First-principles data

We ran MACE-MPA-0 (machine-learned potential) on PuO (No. 166) (ε_[1-100] = +2.4%, uniaxial) and found that its volume is 15.4 Å³ per atom.

We ran vdW-DF-C09 on Sr2Ni2SnSi3 (No. 8) (ε_[100] = -1.5%, uniaxial) and found that its density of states within about 0.4 eV of the Fermi energy is 0.449 states/eV per atom.

When BeAs2 (C2/c) (+0.8% biaxial strain in the (001) plane) is calculated with hybrid DFT (HSE06), the volume is 18.9 Å³ per atom.

When NaBrF2 (No. 166) ((0001)-plane biaxial strain: -1.2%) is calculated with DFT-PBEsol, the calculated electronic band gap is 1.39 eV.

When ZnHgS2 (No. 11) is calculated with rev-vdW-DF2, the hole effective mass mh* harmonically averaged over directions is 0.286 m0.

When C14H12N2O4 (No. 2) ((001)-plane biaxial strain: +0.8%) is calculated with rVV10, the ΔE vs. the undeformed cell is 0.040 meV/atom and the ⟨σ∥⟩ (tension positive) is 0.069 GPa.

We ran DFT (r2SCAN) on YAB (YAl3B4O12) (No. 155) (under 12 GPa) and found that its average electron effective mass is 2.20 m0.

We ran hybrid DFT (HSE06) on RbInP (No. 12) and found that its calculated minimum direct band gap is 1.469 eV.

When AlGa3Sn4S4 (No. 6) (under 1.5 GPa) is calculated with HSEsol, the calculated electronic band gap is 0.00 eV.

When Ti2AgAl3 (No. 194) is calculated with DFT (r2SCAN), the density of states within about 0.4 eV of the Fermi energy is 0.539 states/eV per atom, the DOS spin polarization near EF is -32.48 % and the highest spin moment of any atom is 0.681 μB.

When C12H12S4 (No. 14) is calculated with DD-RSH-CAM, the calculated electronic band gap is 3.39 eV.

We ran DFT-PBEsol on NaLaCu2I6 (No. 148) and found that its K0 is 16 GPa.

When Sn3HgS4 (No. 215) is calculated with DFT-PBEsol, the frequency of the lowest Γ-point optical mode (negative values denote imaginary frequencies) is -113.7 cm-1.

When C4H6N4O3S2 (No. 2) is calculated with r2SCAN+D3(BJ) (remark: doubtful), the hole effective mass mh* harmonically averaged over directions is 6.069 m0.

We ran DFT-PBEsol on ScIn3S6 (No. 148) ((10-10)-plane biaxial strain: +0.5%) (remark: doubtful) and found that its hole effective mass mh* harmonically averaged over directions is 0.864 m0.

As measured, TiAg (P4/mmm) has a volume of 17.17 Å³/atom (diffraction). When gamma-CuTi-type TiAg is calculated with DFT-PBEsol, the volume is 16.6 Å³ per atom.

When MnCoZn4 (Immm) (on the lattice of MnRuZn4) is calculated with DFT-PBEsol, the magnetic moment is 0.72 Bohr magnetons per atom.

When Y3C2 (R-3m) is calculated with MACE-MPA-0 (machine-learned potential) (remark: without LO-TO splitting), the ω_max(Γ) is 440 cm-1.

Measurements on U2PN2 (P-3m1) find an ordered moment of 1.7 μB (for U, 4 K, neutron diffraction). We ran DFT (r2SCAN) on U2PN2 (I4/mmm) and found that its density of states within about 0.2 eV of the Fermi energy is 0.785 states/eV per atom, its DOS spin polarization near EF is 100 % and its highest spin moment of any atom is 1.604 μB.

When Co2In3 (P-3m1) is calculated with DFT-PBEsol, the K0 is 116 GPa.

When GaAsO3 (R3m) is calculated with DFT (LDA), the hole effective mass mh* harmonically averaged over directions is 1.529 m0.

We ran DFT (r2SCAN) on InScCl6 (No. 5) and found that its hole effective mass mh* harmonically averaged over directions is 2.255 m0.

When Rh2AuGe (No. 225) (constrained to the Rh2CuGe lattice) is calculated with DFT (r2SCAN), the nearest-neighbor distance averaged over all atoms is 2.569 Å and the average of the 8 shortest interatomic distances from the Au site is 2.569 Å.

We ran hybrid DFT (HSE06) on SiGe3N4O2 (No. 1) ((001)-plane biaxial strain: +3%) and found that its largest N–ligand distance in the first coordination shell is 1.853 Å and its out-of-plane strain normal to (001) is -1.848 %.